Au14CuGe in Amm2, #38, neutral Au-site vacancy (site 1 of 7), cell size N_atoms = 32 by r²SCAN -> mean outward shift of the defect site's first shell of neighbours -0.063 Å, largest shift of a host atom 0.128 Å
Ba3Cu4P4 in P-3m1, #164, neutral P self-interstitial, cell size N_atoms = 33 by HSEsol -> density of states within about 0.4 eV of the Fermi level 0.216 states/eV per atom
copper aluminum ditelluride in P3m1, #156 by HSE06 -> calculated band gap 0.2 eV; vs experimental value: CuAlTe2 (I-42d): band gap = 2.06 eV
NaAlF4 in Cmcm by r²SCAN -> volume 12 Å³/atom; vs experimental value: volume = 11.84 Å³/atom (diffraction)
zinc bromide, neutral Zn on the Br site in a sheet, 36-atom simulation cell, Zn-rich chemical potentials by PET-OMat-S (machine-learned potential) -> formation energy 1.5 eV
NbFe4B2 in Cmmm, #65, (100) surface plane, 5.0 Å thick by HSE06 (remark: doubtful: it includes the strain energy of another functional's geometry) -> surface energy -0.1 J/m2
Ga2AlNP2 in Cm, Zn substituting for Ga (site 1 of 4), 1 in 12 by rev-vdW-DF2 (remark: doubtful: it includes the strain energy of another functional's geometry) -> substitution energy 0.6 eV
manganese disilicide in I4/mmm, #139, (001) surface plane, 7.3 Å thick by HSE06 (remark: doubtful) -> work function 4.5 eV
CdAt2 in R-3m, #166, nanosheet, 2-layer by LAK -> mean electron effective mass 0.16 m_e
In2Ga5AlP8 in P3m1, neutral Ga vacancy (site 4 of 5), 48-atom cell, from the pure elements by AM05 (remark: doubtful: it includes the strain energy of another functional's geometry) -> formation energy 4.3 eV
TiSn3SAsSe6 in Cm, #8, closely spaced dopants by rVV10 -> lattice constant a 13.68 Å, lattice constant b 7.940 Å, lattice constant c 13.54 Å, shortest distance between the two As atoms 2.476 Å
Cd4Zn2S5Te in P3m1, #156, neutral S-site vacancy (site 2 of 5), vs. pure elements, 36 atoms/cell by r²SCAN -> formation energy 3.1 eV